1. MgIr2O4 in Fd-3m, cubic: DFT-PBEsol volume 12 Å³ per atom
2. Sr3Rh2S7 in I4/mmm, tetragonal: DFT-PBE (remark: doubtful: it includes the strain energy of another functional's geometry) energy of formation -1.0 eV per atom
3. CsRbTl2Cl6 in F-43m, cubic: DFT-r2SCAN energy of formation -1.5 eV per atom
4. Fe2Co2PdNi3 in Pmm2, orthorhombic, +3% biaxial strain in the (001) plane: DFT-PBEsol density of states within about 0.2 eV of the Fermi level 0.784 states/eV per atom, spin polarisation near the Fermi level -58.25 %, largest spin moment on one atom 2.941 μB, energy relative to the unstrained cell 14.64 meV/atom, mean in-plane stress, positive in tension 6.482 GPa
5. SnPb3Te4 in Pm-3m, cubic: DFT-PBEsol density 7.959 g/cm³, mean distance to the nearest neighbour 3.195 Å, lattice constant a 6.390 Å, mean distance from the Te site to its 6 nearest neighbours 3.195 Å
6. AlSe, nanosheet, +1.5% uniaxial strain along a shortest lattice vector: HSE06@PBE electron affinity 3.2 eV
7. TiVSi4 in Amm2, +2.4% biaxial strain in the (010) plane: SevenNet-l3i5 (machine-learned potential) energy relative to the unstrained cell 7.729 meV/atom, mean in-plane stress, positive in tension 3.693 GPa
8. InGaScAlO6 in Cm, monoclinic, +1.2% biaxial strain in the (001) plane: DFT-PBEsol hole mass (harmonic mean over directions) 2.642 m_e, energy relative to the unstrained cell 2.891 meV/atom, mean in-plane stress, positive in tension 3.521 GPa
9. LaAlO3 in Imma, orthorhombic, +1.2% biaxial strain in the (001) plane: MACE-MPA-0+D3(BJ) (machine-learned potential) volume 11 Å³ per atom [expt.: unstrained LaAlO3 (Pm-3m): volume 11.08 Å³/atom (diffraction)]
10. Pb2NiN2 in I4/mmm, tetragonal, at 4 GPa: DFT-r2SCAN density of states within about 0.2 eV of the Fermi level 0.802 states/eV per atom
11. bcc V, at 5 GPa: r2SCAN+rVV10 volume 13 Å³ per atom [expt.: V (Im-3m) at ambient pressure: volume 13.94 Å³/atom (diffraction)]
12. SnC2O6 in C222: DFT-PBEsol (remark: without LO-TO splitting) top optical phonon 1164 cm⁻¹